First-principles data

Na2MoO4 (Fd-3m, cubic) by DFT (PBEsol) → mean electronic relative permittivity 2.940, long-wavelength refractive index (mean over directions) 1.715, birefringence (extraordinary less ordinary index) 0.000; vs measured: refractive index 1.714 (powder, at 589 nm, grain immersion)
TaMoN (P4/nmm, tetragonal) by SevenNet-0 (machine-learned potential) → volume 13 Å³/atom; vs measured: volume 12.34 Å³/atom (diffraction)
Mo3Ru6Co (P3m1, trigonal), substitutional Cr impurity at the Mo site (site 1 of 3), 16.7% Cr substitution by DFT (PBEsol) (remark: doubtful) → density of states within about 0.4 eV of the Fermi level 1.031 states/eV per atom, net spin moment of the cell 2.661 μB
InGaSSe (R3m), sheet, 4 layers by PBE+D3(BJ) → mean distance to the nearest neighbour 2.508 Å, height between the outermost atoms 29.01 Å, mean spacing of the layers 8.000 Å